We ran AM05 on In2Al3Sb5 (space group I-4m2) and found that its calculated smallest direct gap is 0.736 eV.
We ran hybrid DFT (HSE06) on KBiSe2 (space group R3m) and found that its calculated smallest direct gap is 2.112 eV. In experiments on KBiSe2 (alloy, Fm-3m), the band gap is 0.84 eV (diffuse reflectance).
We ran HISS on the (001) surface of MgSnGe2O6 (space group C2/c) (5.4 Å film) and found that its calculated smallest direct gap is 5.174 eV.
We ran hybrid DFT (HSE06) on Ge5S2Se2Te(010) surface (space group Cm) (t_film = 7.8 Å) and found that its calculated smallest direct gap is 1.338 eV.
When RbLiCl2 (space group Cmcm) is calculated with DFT (LDA), the calculated smallest direct gap is 4.653 eV.
We ran PBEsol+D3(BJ) on a 2D sheet of CdI2 (space group P-3m1) (layer count 1) and found that its calculated smallest direct gap is 2.635 eV. Experimentally, CdI2 (P63mc) has a smallest direct gap of 3.8 eV (at an unstated temperature, by optical reflectivity, on a single crystal).
When Cs3Cl2Br(11-20) surface (space group P-3m1) (t_film = 12.4 Å) is calculated with hybrid DFT (HSE06), the calculated smallest direct gap is 4.925 eV.
When SrS3(100) surface (space group Aea2) (t_film = 10.1 Å) is calculated with HISS, the calculated smallest direct gap is 2.577 eV.